Be₂BPN₄ (space group C222₁, No. 20) | DFT (r2SCAN) | shear modulus: 198 GPa | Young's modulus: 472 GPa
Zn3BeTe4 (space group I-42m) | r²SCAN+rVV10 | shear modulus: 29 GPa | Young's modulus: 73 GPa
RbNaIn₂Te₄ (space group P4/mcc, No. 124) | r²SCAN+rVV10 | density: 5.30 g/cm³ | energy above competing phases: 3 meV/atom | cohesive energy: 2.97 eV/atom
TaSi₂P₂SeS (space group Pnma, No. 62) | DFT (r2SCAN) | magnetic moment: 0.0 μB/atom
Na2BaBi3TcO13 (space group P-3), (11-20) surface | r²SCAN+rVV10 | semilocal ionisation energy: 7.80 eV | semilocal electron affinity: 6.03 eV
Fe₃AlTe₂ (space group P6₃/mmc, No. 194) | DFT (r2SCAN) | volume: 21 Å³/atom
Sc₂Mn₃Ge (space group Ama2, No. 40) | DFT (r2SCAN) | largest atomic moment: 3.48 μB | magnetisation: 0.00 T | size of the spin polarisation at Fermi level: 0.00 % | lead of parallel spins over the best other order: -68 meV per magnetic atom
Zr₄Tl₂C₃ (space group R-3m, No. 166) | DFT (r2SCAN) | density: 8.68 g/cm³ | cohesive energy: 6.29 eV/atom | states at Fermi level: 0.34 per eV per atom
Ca₄Hf₃Ta₂N₁₀ (space group C2/m, No. 12) | DFT (r2SCAN) | shear modulus: 123 GPa | Young's modulus: 299 GPa
(100)-oriented Zr₂As surface (space group Pnnm, No. 58) | r²SCAN+rVV10 | work function: 4.3 eV
Fe₅V(PO₄)₆ (space group R3, No. 146) | r²SCAN+U | bulk modulus: 149 GPa
TiNbV2O9Cl (space group P4/n), (001) surface, slab: large | the study of adsorption in HSE06+D4 (starting from r²SCAN's structures) | adsorption energy of H by HSE06+D4: -0.55 eV
B₃As₂P (space group Imm2, No. 44) | hybrid DFT (HSE06) | calculated band gap: 1.8 eV
BAsO₃ (space group P2₁3, No. 198) | DFT (r2SCAN) (remark: with most of the surface rearranged) | mean surface energy of the equilibrium shape: 0.32 J/m² | share of the equilibrium shape on its main form of face: 100 % | flatness of the equilibrium shape: 1 | elongation of the equilibrium shape: 1 | sphericity of the equilibrium shape: 0.81 | formation energy of a 5 nm particle: -1.825 eV per atom
Mg₄NbRh₄Ga (space group R-3m, No. 166) | DFT (r2SCAN) | density: 7.21 g/cm³ | energy above competing phases: 107 meV/atom | cohesive energy: 4.26 eV/atom | states at Fermi level: 0.64 per eV per atom
PbThO₄ (space group Pca2₁, No. 29) | HSE06+D3 | calculated band gap: 2.2 eV
As₂Te₃ (space group Cm, No. 8) | r²SCAN+rVV10 | volume: 30 Å³/atom [experiment: As2Te3 (C2/m): volume = 28.45 Å³/atom (diffraction)]
Sc₁₂Co₂OsSnSi₂ (space group Immm, No. 71) | DFT (r2SCAN) | bulk modulus: 83 GPa
(110)-oriented orthorhombic La₂TiO₅ surface | r²SCAN+U | surface energy: 0.8 J/m2
FeCo2B (space group Pnma) | DFT (r2SCAN) | formation energy: -0.2 eV/atom
(20-21)-oriented ReB2-type WB₂ surface | DFT (r2SCAN) | work function: 4.5 eV
In2Ga4SeS5 (space group Cc) | hybrid DFT (HSE06) | calculated least direct gap: 2.21 eV | calculated band gap with spin-orbit coupling: 2.20 eV
(010)-oriented TaPd₃ surface (space group Pmmn, No. 59) | DFT (r2SCAN) | work function: 4.8 eV
TlScTe₂ (space group R-3m, No. 166) | r²SCAN+rVV10 | magnetic moment: 0.0 μB/atom
K₁₂BaY₁₃SbS₂₅ (space group P1, No. 1) | hybrid DFT (HSE06) | calculated band gap with spin-orbit coupling: 1.85 eV
Ag₂Te₃O₈ (space group P2₁/c, No. 14) | DFT (r2SCAN) | magnetic moment: 0.0 μB/atom
Zr₃Ni (space group Pnma, No. 62) | DFT (r2SCAN) | calculated band gap: 0.0 eV
Li₁₇MnHfTa₁₇O₃₆ (space group Cm, No. 8) | DFT (r2SCAN) | formation energy: -2.6 eV/atom
MnTcSi₁₄N₃₂ (space group P-1, No. 2) | DFT (r2SCAN) | magnetic moment: 0.0 μB/atom
Zn2Ge2AsP3 (space group C2) | hybrid DFT (HSE06) | calculated band gap: 1.8 eV
YSi₃ (space group I4/mmm, No. 139) | DFT (r2SCAN) | density: 4.07 g/cm³ | energy above competing phases: 163 meV/atom | states at Fermi level: 0.34 per eV per atom
HgMnTeO₆ (space group Pna2₁, No. 33) | DFT (r2SCAN) | magnetic moment: 0.0 μB/atom